formula	symmetry	case	functional	remark	highest Γ-point phonon frequency [cm⁻¹]	measured
CdS	P6_3mc, no. 186	-	PBEsol	without LO-TO splitting	296	CdS (F-43m): highest zone-centre phonon 246 cm⁻¹ (film, 4.1 nm, 100 K, in situ resonant Raman)
Zn3Se2Te	P3m1, no. 156	-	Stillinger-Weber (force field)	without LO-TO splitting	323	-
Nb5Ru	Cmmm, no. 65	-	PBEsol	without LO-TO splitting	256	-
CaMg2H6	P4/mmm, no. 123	-	r2SCAN	without LO-TO splitting	1773	-
Ba2ZrSnO6	Fm-3m, no. 225	-	PBEsol	without LO-TO splitting	767	-
C3BrN	P21/m	at 2 GPa	r²SCAN+D3(BJ)	without LO-TO splitting	2315	-
VIr3	Pm-3m, no. 221	-1.5% uniaxial strain along [001]	r2SCAN	without LO-TO splitting	192	-
BeCu2Cl4	I-42m, no. 121	at 4 GPa	PBEsol	without LO-TO splitting	570	-
Ge3Sb2Se2Te4	R3m	-	rVV10	without LO-TO splitting	182	-
MgY3C	Pm-3m, no. 221	+3% uniaxial strain along [110]	HISS+SOC	without LO-TO splitting	336	-
Cs2Pt3Te4	Fmmm	-	PBEsol	without LO-TO splitting	193	-
GeBiSe3	R-3	on the lattice of SiBiSe3	r²SCAN+D3(BJ)	without LO-TO splitting	321	-
V2MoCr	F-43m	-	r2SCAN	without LO-TO splitting	311	-
Mg2Sn3	R-3m	-	HSE06	without LO-TO splitting	247	-
KY2NbO6	C2/m, no. 12	on the lattice of KLa2NbO6	HSE06	without LO-TO splitting	784	-
ScCo2Hf	Fm-3m, no. 225	-	r2SCAN	without LO-TO splitting	259	-